When the MgYSn2 (100) surface [I4/mmm, #139] (film thickness 6.8 Å) is calculated with DFT-PBEsol, the theoretical bandgap is 0.00 eV. When KNO2 [P21/c] is calculated with DFT (LDA), the theoretical bandgap is 2.51 eV. When Zr2IrPtSi2 [Pmn21, #31] is calculated with DFT-r2SCAN, the theoretical bandgap is 0.00 eV. When Al3Ga2NP4 [P1] is calculated with PBE0, the theoretical bandgap is 2.98 eV. We ran DFT-HSE06 on Al5P3AsSb [R3m, #160] and found that its theoretical bandgap is 0.70 eV. We ran HISS on the (100) surface of magnesium acetylide (MgC2) [P42/mnm, #136] (film thickness 11.8 Å) and found that its theoretical bandgap is 3.93 eV. We ran TASK on the TiTaNbRu3 (110) surface [P4mm, #99] (film thickness 8.6 Å) and found that its theoretical bandgap is 0.00 eV. When Be2Re [P63/mmc, #194] is calculated with DFT-HSE06, the theoretical bandgap is 0.00 eV. When LaMnO3 (Pnma) is measured, the optical gap is 1.1 eV (at an unstated temperature, by optical measurements). We ran HISS on rhombohedral perovskite lanthanum manganite and found that its theoretical bandgap is 0.00 eV. We ran HSEsol on the (10-10) surface of YNi2Ge [P63/mmc] (7.0 Å film) and found that its theoretical bandgap is 0.00 eV. We ran HSE06@PBE on InGaSe2 [P3m1, #156] and found that its theoretical bandgap is 1.14 eV. We ran DFT-HSE06 on the (100) surface of Rb2BaSn2Se4 [C2/m] (8.1 Å film) and found that its theoretical bandgap is 2.13 eV. When the BaZnTiSe4 (100) surface [P4/nbm, #125] (film thickness 4.1 Å) is calculated with HISS, the theoretical bandgap is 3.22 eV. When the La2Pt3NiIn2 (11-20) surface [P3m1, #156] (film thickness 6.9 Å) is calculated with optB88-vdW, the theoretical bandgap is 0.00 eV. When bulk BaZnOS (orthorhombic) is measured, the band gap is 3.9 eV. When the (100) surface of barium zinc oxysulfide (BaZnOS) [Pca21, #29] (film thickness 12.5 Å) is calculated with GAM, the theoretical bandgap is 2.18 eV. In the lab, bulk YRu2 (C14, P63/mmc) shows a band gap of 0 eV (a metal, no gap). We ran MS1 on the MgZn2-type YRu2 (10-10) surface (film thickness 9.0 Å) and found that its theoretical bandgap is 0.00 eV. We ran DFT-HSE06 on the Nb2Ti3C5 (100) surface [C2/m, #12] (film thickness 8.9 Å) and found that its theoretical bandgap is 0.00 eV. We ran MS-PBEl on the Na2CdTiO4 (100) surface [I-4, #82] (film thickness 12.7 Å) and found that its theoretical bandgap is 2.68 eV. We ran SCAN+rVV10 on the Y4CuIn (010) surface [P21/m, #11] (film thickness 13.9 Å) and found that its theoretical bandgap is 0.00 eV. We ran DFT (LDA) on LiBa4B3N6 [Im-3m] and found that its theoretical bandgap is 2.00 eV. We ran DFT-r2SCAN on the Ti4AgAl5 (110) surface [P4/mmm, #123] (film thickness 6.0 Å) and found that its theoretical bandgap is 0.00 eV. We ran HISS on the SrAgCu (100) surface [I-4m2, #119] (film thickness 6.4 Å) and found that its theoretical bandgap is 0.00 eV. When the W5Mo3 (10-10) surface [R32, #155] (film thickness 10.2 Å) is calculated with vdW-DF2, the theoretical bandgap is 0.00 eV. When AgAu3O4 [P-1, #2] is calculated with DFT-r2SCAN, the theoretical bandgap is 0.00 eV.